Calculated properties

According to PBEsol+D3(BJ), orthorhombic ordered GaP$_{0.4}$As$_{0.6}$ [Imm2, No. 44] (remark: doubtful: it includes the strain energy of another functional's geometry) has a formation enthalpy of -0.30 eV atom⁻¹.
In the lab, Nd2NiO4 (K2MgF4 type, I4/mmm) at ambient pressure shows a = 3.81, c = 12.31 Å. According to PBE, Nd2NiO4 [I4/mmm] (at 6 GPa) (remark: not the ground state) has a lattice parameter along the a axis of 3.737 Å, a lattice parameter c of 12.34 Å, a crystallographic density D$_{x}$ of 7.923 g/cm3, an average distance from each atom to its closest neighbor of 2.076 Å, a shortest Nd nearest-neighbour distance of 2.266 Å and a largest Nd–ligand distance in the first coordination shell of 2.688 Å.
According to WC, Sr2TiSnO6 [I4/m] has a calculated E$_{g}$ (direct) of 3.080 eV.
Experiment gives WSe2 (P63/mmc) a band gap of 1.2 eV (n-type). According to r2SCAN, 2H-WSe2 [P63/mmc] (-0.8% biaxial strain in the (0001) plane) has a calculated band gap E$_{g}$ of 1.00 eV.
According to PET-OMat-S (machine-learned potential), orthorhombic ordered In$_{0.5}$Ga$_{0.25}$Al$_{0.25}$N [Fmm2, No. 42] has an average volume per atom of 13.5 Å3/atom.
Experiment gives V (Im-3m) a shear modulus of 46.4 GPa, a Young's modulus of 127 GPa, a C11 of 229 GPa (bcc), a C12 of 119 GPa (cubic, single crystal, 293 K), a C44 of 42.5 GPa (single crystal, 293 K, ultrasonic) and a Poisson's ratio of 0.36 (293 K). According to MACE-MPA-0 (machine-learned potential), cubic V [Im-3m, No. 229] has a Hill shear modulus of 20.27 GPa, a Hill Young's modulus E$_{H}$ of 58.68 GPa, an elastic constant C$_{11}$ of 270.5 GPa, an elastic constant C$_{12}$ of 142.4 GPa, an elastic constant C$_{44}$ of 6.93 GPa and a Poisson's ratio from the Hill-averaged bulk and shear moduli of 0.447.
At the LDA level, α-Ga$_{2}$O$_{3}$ [R-3c, No. 167] (+1.5% biaxial strain parallel to (0001)) shows a hole effective mass (harmonic mean over directions) of 1.466 m_e.
At the PW91 level, FeIrNi2 [Fm-3m] (remark: doubtful) shows an electronic density of states near the Fermi level (within about 0.2 eV) of 1.488 states/eV per atom and an average Fermi velocity of 2.904 10⁵ m/s.
In experiments on unstrained TiS2 (P-3m1), the volume is 19.14 Å³/atom (diffraction). According to LDA, trigonal TiS$_{2}$ [P-3m1, No. 164] (+1.2% uniaxial deformation along [1-100]) has an average volume per atom of 17.4 Å3/atom.
According to PBEsol, monoclinic GeSi$_{2}$O$_{6}$ [C2, No. 5] (+2.4% uniaxial deformation along [001], cell otherwise fixed) (remark: doubtful) has a shortest Ge nearest-neighbour distance of 1.741 Å and a largest Ge–ligand distance in the first coordination shell of 1.745 Å.
At the r2SCAN level, monoclinic LiBiZr$_{2}$O$_{6}$ [C2/m, No. 12] (remark: doubtful) shows a hole effective mass (harmonic mean over directions) of 2.204 m_e.
According to PET-OMat-S (machine-learned potential), full-Heusler NbFe$_{2}$Al [Fm-3m, No. 225] (-0.75% biaxial strain parallel to (001)) has a strain energy E$_{s}$ of 2.061 meV per atom and a half-trace of the in-plane stress tensor (compression negative) of -3.433 GPa.
Experimentally, unstrained PtGe (Pnma) has a volume of 16.14 Å³/atom (diffraction). At the MACE-MPA-0 (machine-learned potential) level, orthorhombic PtGe (+0.8% biaxial strain parallel to (001)) shows an average volume per atom of 16.9 Å3/atom.
According to PBE, orthorhombic ordered Hf$_{0.75}$Zr$_{0.25}$O$_{2}$ [Amm2, No. 38] (-1% uniaxial deformation along [001]) has a calculated E$_{g}$ (direct) of 4.421 eV.
At the PBEsol level, tetragonal TaVO$_{5}$ [I4mm, No. 107] (under 16 GPa) shows a ΔV/V$_{0}$ of -10.58 %.
According to PBE0, TiSiO4 [Cmmm] (-1% uniaxial strain along [001]) has a calculated E$_{g}$ (direct) of 3.357 eV.